Computed values

Task: estimate the PBE result for Hf3NbN4 (C2/c).
Answer: mass density 12.39 g/cm³, mean nearest-neighbor separation 2.227 Å, lattice parameter a 11.03 Å, cell parameter along the b axis 6.417 Å, length of lattice vector c 5.506 Å and β angle of the conventional unit cell 109.6 °

Task: estimate the PET-OMat-S (machine-learned potential) result for monoclinic In₈Ag₃Ni (C2) (+0.5% uniaxial strain along [001]).
Answer: V/N 22 Å³/atom

Q: What does revPBE give for monoclinic TaTiSiGe (Cm) (+5.4% shear strain between [001] and [010])?
A: The electronic DOS in a window of about ±0.2 eV centered on the Fermi energy is 0.497 states/eV per atom, the mean Fermi velocity ⟨v_F⟩ is 4.319 10⁵ m/s, the E(ε) − E(0) is 7.803 meV per atom and the tangential stress is 2.817 GPa.

Task: estimate the PBEsol0 result for alpha-quartz GeO2 (P3121).
Answer: calculated energy gap 6.0 eV
As measured, GeO2 (P3121) has a band gap of 6.6 eV (hexagonal, quartz type).

Q: What does LDA give for bcc Fe (Im-3m)?
A: The electronic DOS in a window of about ±0.2 eV centered on the Fermi energy is 0.964 states/eV per atom, the mean Fermi velocity ⟨v_F⟩ is 4.204 10⁵ m/s, the spin polarisation of the electronic states near the Fermi level is 40.91 % and the maximum spin magnetic moment on a single atom is 2.056 μB.
As measured, it has an ordered moment of 2.2 μB (bcc, for Fe, 0 K, neutron diffraction).

Q: What does PW91 give for Al5P2As2Sb (I-4m2) (on the lattice of Ga5P2As2Sb) (remark: doubtful)?
A: The hole conductivity effective mass (directional harmonic mean) is 0.404 m₀.

Task: estimate the PBE result for hexagonal CdScGe (P6₃mc).
Answer: V/N 20 Å³/atom

Q: What does r2SCAN give for orthorhombic MgSiN₂ (remark: doubtful: it includes the strain energy of another functional's geometry)?
A: The ΔE_f is -1.4 eV per atom.

Q: What does r2SCAN give for CdZnSe2 (P3m1) (at 2 GPa)?
A: The V/N is 25 Å³/atom.

Task: estimate the revTPSS result for Ba4Zr3SnO12 (P4/mmm) (remark: doubtful: it includes the strain energy of another functional's geometry).
Answer: ΔE_f -3.1 eV per atom

Task: estimate the revTPSS result for bcc Au.
Answer: V/N 17 Å³/atom
Experiment gives Au (Fm-3m) a volume of 16.96 Å³/atom (diffraction).

Q: What does PET-OMat-S (machine-learned potential) give for cubic PtMnP (F-43m)?
A: The ΔE_f is -0.3 eV per atom.

Q: What does PET-OMat-S (machine-learned potential) give for CoIrSi2 (P21)?
A: The ΔE_f is -0.6 eV per atom.

Q: What does MACE-MPA-0+D3(BJ) (machine-learned potential) give for BaPbSn2O6 (Pmm2)?
A: The V/N is 14 Å³/atom.

Q: What does PW91 give for hexagonal Al₄TiLa (P6/mmm) (+4.5% uniaxial strain along [11-20], other dimensions held)?
A: The calculated energy gap is 0.0 eV.

Task: estimate the LDA result for monoclinic TiHfBr₈ (P2).
Answer: calculated energy gap 1.6 eV